crystal & symmetry & case & method & remark & result & expt. \\
\hline
trigonal TaSSe & P$\bar{3}$m1, no. 164 & P-3m1 order with 25% unlike pairs & SevenNet-0 (machine-learned potential) & doubtful: it includes the strain energy of another functional's geometry & E$_f$ -0.9 eV/atom & - \\
rhombohedral ZnGeN$_2$ & R3m, no. 160 & -2% uniaxial strain along [0001] & DFT-PBE & - & cell volume per atom 12 Å³/atom & unstrained ZnGeN2 (Pna21): volume = 11.40 Å³/atom (diffraction) \\
ilmenite KSbO$_3$ & - & - & DFT-PBEsol & - & static dielectric constant κ 7 & - \\
orthorhombic CoAgCu$_3$ & Imm2, no. 44 & -1% uniaxial strain along [010] & DFT-PBE & - & cell volume per atom 13 Å³/atom & - \\
cubic V$_6$Ni$_7$Si$_2$ & Fd$\bar{3}$m, no. 227 & - & DFT-PBE & - & a-axis lattice constant 11.34 angstrom & - \\
Pd3In5Al & P3m1 & - & PW91 & - & calculated electronic band gap 0.0 eV & - \\
cubic ordered Sn$_{0.5}$Ge$_{0.5}$ & F$\bar{4}$3m, no. 216 & - & GFN1-xTB (tight binding) & - & cell volume per atom 28 Å³/atom & - \\
Ga3AlN4 & Cm & -1.5% uniaxial strain along [001] & SevenNet-0 (machine-learned potential) & - & E$_{strained}$ − E$_{unstrained}$ 2.019 meV per atom; σ (uniaxial, tension positive) -3.761 GPa & - \\
ordered SnS$_{0.5}$Se$_{1.5}$ & - & 2D sheet & RPBE & - & orientationally averaged effective hole mass (harmonic average) 0.406 mₑ & - \\
rhombohedral Ti$_4$C$_3$N & R$\bar{3}$m, no. 166 & - & GFN1-xTB (tight binding) & - & cell volume per atom 10 Å³/atom & - \\
Ti6Ni16Ge7 & Fm-3m & +3.6% biaxial strain in the (110) plane & DFT (LDA) & - & density of states within about 0.4 eV of the Fermi energy 0.749 states/eV per atom & - \\
monoclinic HfZrTi$_2$Si$_4$ & Pm, no. 6 & +1% biaxial strain in the (010) plane & DFT-PBEsol & - & density of states within about 0.2 eV of the Fermi energy 0.305 states/eV per atom; E$_{strained}$ − E$_{unstrained}$ 2.700 meV per atom; average in-plane normal stress (+ tensile, − compressive) 2.733 GPa & - \\